DFT results

[MACE-MPA-0 (machine-learned potential)] Au₂Cu₃Ga₂Ni (Amm2): ΔH_f = -0.10 eV atom⁻¹
[SevenNet-0 (machine-learned potential)] MnO₆SrTe (P312): Voigt–Reuss–Hill shear modulus = 38.75 GPa, isotropic Young's modulus in the Voigt–Reuss–Hill (VRH) scheme = 100.8 GPa, elastic modulus C11 = 176.2 GPa, elastic modulus C12 = 79.38 GPa, elastic modulus C13 = 48.70 GPa, elastic modulus C33 = 99.42 GPa
[DFT (PBEsol)] RuCu4Ag4 (I4/mmm): cell volume per atom = 14.0 A^3/atom
[GFN1-xTB (tight binding)] Mo₂S₈TiW (Imm2): average DOS within approximately ±0.4 eV of the Fermi level = 0.320 states/eV per atom
[DFT (r2SCAN)] TaV₅ (P6̄2m): ΔH_f = 0.30 eV atom⁻¹
[PET-OMat-S (machine-learned potential)] Fe₂IrRhTi₄ (P4/mmm): cell volume per atom = 14.2 A^3/atom
[v2-sregTM] Cr₆IrRh (Pm3̄), (001) in-plane biaxial strain of +2%: average DOS within approximately ±0.2 eV of the Fermi level = 1.575 states/eV per atom
[DFT (r2SCAN)] Au₄CaIn₂ (I4/mmm): ΔH_f = -0.47 eV atom⁻¹
[PBEsol+D3] AsMg₂Na₂P (P4̄m2), in the unit cell of Na₂Cd₂AsP: conduction-band effective mass = 0.10 m₀
[DFT (PBEsol)] MgSe₂Sn₂Te (Fmm2): calculated E_g (direct) = 0.206 eV
[DFT (PBEsol)] Co₂Cu₃NiSn₂ (Pm), +1% strain along [001], no Poisson relaxation: net magnetic moment μ = 0.24 μ_B/atom
[vdW-DF-C09] CS₂Sc₄Se (Cmme): average DOS within approximately ±0.4 eV of the Fermi level = 0.367 states/eV per atom
[r2SCAN+D3(BJ)] TaPt2S2Se4 (P3m1), +2% uniaxial strain along [11-20]: cell length a = 3.594 Å, c lattice constant = 16.93 Å, mass per unit volume = 8.236 g/cc, mean nearest-neighbour (NN) spacing = 2.483 Å, minimum first-shell coordination distance d_min of Pt = 2.404 Å, maximum first-shell Pt–neighbour separation r_max = 2.496 Å
[rev-vdW-DF2] Al₃B₅N₈ (P6̄m2), P = 6 GPa: cell volume per atom = 9.8 A^3/atom
[HSE06+D3] Kr (P6₃/mmc): calculated E_g (direct) = 8.642 eV, direction-averaged hole mass m_h (harmonic mean) = 3.198 m₀ [measured: Kr (Fm-3m): optical gap 10.17 eV (n=1 exciton in vacuum-ultraviolet absorption)]
[PET-MAD-S 1.6 (machine-learned potential)] AuLaSiZn₂ (Imm2): cell volume per atom = 19.1 A^3/atom